[GGA-PBEsol] TaRe (P4/nmm): formation energy = -0.1 eV per atom
[LAK] HfTi2N3 (I4/mmm) (remark: doubtful: it includes the strain energy of another functional's geometry): formation energy = -1.8 eV per atom
[GGA-PBEsol] gray antimony (Sb), ε_biax = -1.5% in the (10-10) plane: volume = 29 Å³ per atom; vs measured: unstrained Sb (R-3m): volume = 29.99 Å³/atom (78 K, diffraction)
[LDA] LuCo3B2 (P6/mmm): volume = 10 Å³ per atom; vs measured: volume = 10.77 Å³/atom (diffraction)
[GGA-PBEsol] Sr3Al2Si2 (Immm), lattice fixed to that of Ba3Al2Si2: density of states within about 0.2 eV of the Fermi level = 0.311 states/eV per atom
[GGA-PBE] Nb (Im-3m): volume = 18 Å³ per atom; vs measured: volume = 17.98 Å³/atom (diffraction)
[GGA-PBEsol] Pt7Sb (Fm-3m): volume = 16 Å³ per atom
[HSE03] sphalerite ZnSe: theoretical band gap = 2.3 eV; vs measured: band gap = 2.8 eV (0 K)
[r²SCAN] RuNi (P4/mmm): phonon-limited resistivity at 300 K = 11 μΩ cm
[GGA-PBEsol] Hf2ZrTiN4 (I-4m2): density of states within about 0.2 eV of the Fermi level = 0.349 states/eV per atom, shear modulus (Hill average) = 170.4 GPa, Young's modulus (Hill average) = 424.6 GPa, elastic constant C11 = 609.4 GPa, elastic constant C12 = 114.8 GPa, elastic constant C13 = 114.1 GPa
[GGA-PBEsol] YAlN2 (P3m1): hole mass (harmonic mean over directions) = 1.877 m_e, shear modulus (Hill average) = 42.83 GPa, Young's modulus (Hill average) = 116.5 GPa, elastic constant C11 = 201.1 GPa, elastic constant C12 = 92.31 GPa
[PBE0] rock-salt LiF, at 5 GPa: theoretical band gap = 12.9 eV; vs measured: LiF (Fm-3m) at ambient pressure: band gap = 13.6 eV (direct, at zone centre)